{"formula": "chalcopyrite AgAlTe2", "xc": "the RPA on the volume (on r²SCAN's orbitals)", "RPA atomic volume [Å³/atom]": 30.49, "measured": "volume 29.31 Å³/atom (diffraction)"}
{"formula": "B2 ZrZn", "xc": "the RPA on the volume (on r²SCAN's orbitals)", "RPA atomic volume [Å³/atom]": 18.27, "measured": "volume 18.56 Å³/atom (diffraction)"}
{"formula": "Na10O3Cl4", "sg": "#139", "xc": "the RPA on the volume (on PBEsol's orbitals)", "RPA atomic volume [Å³/atom]": 18.76}
{"formula": "ThGeTe", "sg": "I4/mmm", "xc": "the RPA on the volume (on r²SCAN's orbitals)", "RPA atomic volume [Å³/atom]": 26.78}
{"formula": "K2PbIn2O6", "sg": "#12", "xc": "the RPA on the volume (on r²SCAN's orbitals)", "RPA atomic volume [Å³/atom]": 15.90}
{"formula": "ThFeAl", "sg": "Imma", "xc": "the RPA on the volume (on r²SCAN's orbitals)", "RPA atomic volume [Å³/atom]": 19.72}
{"formula": "SrSiN2", "sg": "#14", "xc": "the RPA on the volume (on r²SCAN's orbitals)", "RPA atomic volume [Å³/atom]": 13.68, "measured": "volume 13.71 Å³/atom (150 K, diffraction)"}
{"formula": "Na2TeO4", "sg": "Pbcn", "xc": "the RPA on the volume (on PBEsol's orbitals)", "RPA atomic volume [Å³/atom]": 13.05, "measured": "volume 13.22 Å³/atom (diffraction)"}
{"formula": "Th2PdSi3", "sg": "#69", "xc": "the RPA on the volume (on r²SCAN's orbitals)", "RPA atomic volume [Å³/atom]": 20.63}
{"formula": "Na4Pt3O8", "sg": "R-3m", "xc": "the RPA on the volume (on PBEsol's orbitals)", "RPA atomic volume [Å³/atom]": 12.69}
{"formula": "Th2NiC2", "sg": "I4/mmm", "xc": "the RPA on the volume (on r²SCAN's orbitals)", "RPA atomic volume [Å³/atom]": 17.56}
{"formula": "NaCaBe2(BO3)2F", "sg": "#9", "xc": "the RPA on the volume (on PBEsol's orbitals)", "RPA atomic volume [Å³/atom]": 10.16, "measured": "volume 10.10 Å³/atom (293 K, diffraction)"}
{"formula": "NiB4", "sg": "#166", "xc": "the RPA on the volume (on r²SCAN's orbitals)", "RPA atomic volume [Å³/atom]": 7.33}
{"formula": "NaYCl4", "sg": "#2", "xc": "the RPA on the volume (on r²SCAN's orbitals)", "RPA atomic volume [Å³/atom]": 23.34}
{"formula": "Th2Cu2Pb", "sg": "#127", "xc": "the RPA on the volume (on r²SCAN's orbitals)", "RPA atomic volume [Å³/atom]": 23.25}
{"formula": "NaAu3O4", "sg": "#223", "xc": "the RPA on the volume (on PBEsol's orbitals)", "RPA atomic volume [Å³/atom]": 13.11}
{"formula": "epsilon-FeSi-type NiSi", "xc": "the RPA on the volume (on r²SCAN's orbitals)", "RPA atomic volume [Å³/atom]": 11.40, "measured": "NiSi (Pnma): volume 12.10 Å³/atom (diffraction)"}
{"formula": "LaTh3Bi4", "sg": "#65", "xc": "the RPA on the volume (on r²SCAN's orbitals)", "RPA atomic volume [Å³/atom]": 33.57}
{"formula": "Li2Cr2O7", "sg": "#15", "xc": "the RPA on the volume (on r²SCAN's orbitals)", "RPA atomic volume [Å³/atom]": 13.04}
{"formula": "InAsTe3", "sg": "#11", "xc": "the RPA on the volume (on r²SCAN's orbitals)", "RPA atomic volume [Å³/atom]": 30.13}
{"formula": "Sc2GeTe4", "sg": "C2/m", "xc": "the RPA on the volume (on r²SCAN's orbitals)", "RPA atomic volume [Å³/atom]": 29.15}
{"formula": "AgAuZn2", "sg": "Fm-3m", "xc": "the RPA on the volume (on r²SCAN's orbitals)", "RPA atomic volume [Å³/atom]": 15.55, "measured": "volume 15.60 Å³/atom (diffraction)"}
{"formula": "ThRu2Si2", "sg": "#139", "xc": "the RPA on the volume (on r²SCAN's orbitals)", "RPA atomic volume [Å³/atom]": 17.17}
{"formula": "Be(OH)2", "sg": "P212121", "xc": "the RPA on the volume (on r²SCAN's orbitals)", "RPA atomic volume [Å³/atom]": 7.50, "measured": "volume 7.38 Å³/atom (diffraction)"}